{"compound": "SrZnCl4", "space_group": "I41/a", "method": "SOGGA", "V/N [Å3/atom]": 24.4}
{"compound": "GaY2BP4", "space_group": "Pm", "method": "HSE06", "V/N [Å3/atom]": 19.3}
{"compound": "WMoSiGe3", "space_group": "Amm2", "method": "SCAN", "V/N [Å3/atom]": 14.5}
{"compound": "TaMn2", "space_group": "I4/mmm", "expt.": "TaMn2 (P63/mmc): volume 13.26 Å³/atom (diffraction)", "method": "r2SCAN", "V/N [Å3/atom]": 13.1}